SiO2 in P6222 by PBEsol => energy relative to the Cmcm structure -2.80 meV/atom
WMo₂N₃ in C2/m, +3.6% [100]/[010] shear strain by r²SCAN => calculated band gap 0.00 eV
GeBi3SbTe7 in P3m1, -2.25% biaxial strain in the (0001) plane by LDA => calculated smallest direct gap 0.412 eV
LaNbO4 in P2/c by PBEsol (remark: doubtful: it includes the strain energy of another functional's geometry) => energy of formation -3.21 eV/atom
Pb₂ScVO₆ in P4/mmm by PBE (remark: doubtful: it includes the strain energy of another functional's geometry) => energy of formation -2.04 eV/atom
Ba2ZrTiO6 in P4/mmm by LAK => calculated smallest direct gap 2.989 eV
MnFe₂Ni₃ in P2/m, under biaxial strain of -0.75% in the (001) plane by PBEsol => density of states within about 0.2 eV of the Fermi level 1.012 states/eV per atom, spin polarisation near the Fermi level 23.58 %, largest spin moment on one atom 2.426 μB, energy relative to the unstrained cell 1.846 meV/atom, mean in-plane stress, positive in tension -3.242 GPa
HfZr₂Nb₂C₂N₃ in Imm2, +1.6% uniaxial deformation along [100] by PBEsol => calculated band gap 0.00 eV
Ta₂TiCo₉ in P3̄m1, uniaxial [0001] strain of +2.4%, laterally clamped by vdW-DF-cx => density of states within about 0.4 eV of the Fermi level 1.272 states/eV per atom
willemite-II Si₃N₄ by PBEsol (remark: doubtful: it includes the strain energy of another functional's geometry) => energy relative to the P63/m structure 84.20 meV/atom
ZrSe₂ in P4₂/nmc by PBE => calculated band gap 0.44 eV; vs measured: ZrSe2 (P-3m1): band gap = 1.18 eV
CoNi₄Si₁₀ in Immm, under biaxial strain of -1% in the (010) plane by PBEsol => energy relative to the unstrained cell 1.576 meV/atom, mean in-plane stress, positive in tension -1.828 GPa
CaPb₉Co₂ in P6/mmm by PBEsol => net moment 0.11 μB/atom
AlC₂ in P6/mmm, lattice parameters set to AlB₂ values by PBE => resistivity times mean free path, ρλ (in the basal plane) 3.129 10⁻¹⁶ Ω m², resistivity times mean free path, ρλ (along c) 7.218 10⁻¹⁶ Ω m²
MnZnSb₂O₇ in C2, +0.8% uniaxial deformation along [010] by SevenNet-0 (machine-learned potential) => energy relative to the unstrained cell 0.102 meV/atom, uniaxial stress, positive in tension 0.280 GPa
ordered Ge₁.₅Si₁.₅N₄ in P6̄, under biaxial strain of -1.2% in the (0001) plane by PET-OMAD-S (machine-learned potential) => energy relative to the unstrained cell 4.674 meV/atom, mean in-plane stress, positive in tension -5.476 GPa